First-principles data

W2CoRh5 in Amm2 was studied in r2SCAN, where its elastic constant (C11) equals 537 GPa, its elastic constant (C12) equals 171 GPa, its elastic constant (C13) equals 201 GPa, its elastic constant (C22) equals 513 GPa, its elastic constant (C23) equals 179 GPa and its elastic constant (C33) equals 503 GPa.
CsNiCl3 in P63/mmc was studied in r2SCAN+U+rVV10, where its elastic constant (C11) equals 39.3 GPa, its elastic constant (C12) equals 13.7 GPa, its elastic constant (C13) equals 8.5 GPa, its elastic constant (C33) equals 66.4 GPa and its elastic constant (C44) equals 8.1 GPa. Experiment gives it a C11 of 35.8 GPa (295 K, ultrasonic phase comparison), a C13 of 10 GPa (295 K, ultrasonic phase comparison), a C33 of 62.5 GPa (295 K, ultrasonic phase comparison) and a C44 of 6 GPa (295 K, ultrasonic phase comparison).
rutile (TiO2) was studied in r2SCAN+SOC, where its valence spin splitting equals 0.00 meV, its valence spin splitting coefficient α equals 0.00 eV Å, its conduction spin splitting equals 0.00 meV and its conduction spin splitting coefficient α equals 0.00 eV Å.
MgAuF6 in R-3 was studied in r2SCAN, where its magnetisation equals 0.11 T.
NaLaTeS in R-3m was studied in r2SCAN+rVV10, where its energy above hull equals 26 meV/atom, its cohesive energy equals 4.60 eV/atom, its density equals 4.44 g/cm³ and its formation energy with spin-orbit coupling equals -1.862 eV/atom.
MgNi5B2 in Immm was studied in r2SCAN, where its volume equals 10.4 Å³/atom.
Sr2MgIr4Sn3 in P-4m2 was studied in r2SCAN, where its electrons per atom (filled shells, Ir 5d) equals 8.4, its band centre from the Fermi level (filled shells, Ir 5d) equals -2.33 eV, its electrons per atom (filled shells, Sn 5s) equals 1.5, its band centre from the Fermi level (filled shells, Sn 5s) equals -8.09 eV, its electrons per atom (filled shells, Sn 5p) equals 2.9 and its band centre from the Fermi level (filled shells, Sn 5p) equals -3.47 eV.
Within HSE06, LiAsSe2 in Cc is found to have a calculated band gap of 1.28 eV. As measured, LiAsSe2 (Cc) has an optical gap of 1.06 eV (at an unstated temperature).
Within r2SCAN+rVV10, Tl3YbSe3 in P21/m is found to have a volume of 30.7 Å³/atom.
Fr2ZrS3 in Cmcm was studied in HSE06, where its calculated band gap equals 2.76 eV.
Within HSE06, SrZn2Cl6 in C2/c is found to have a calculated least direct gap of 5.70 eV and a calculated band gap with spin-orbit coupling of 5.60 eV.
CsHgN in C2/m was studied in r2SCAN+rVV10, where its mean Bader charge (Cs) equals 0.73 e, its mean Bader charge (Hg) equals -0.38 e and its mean Bader charge (N) equals -0.36 e.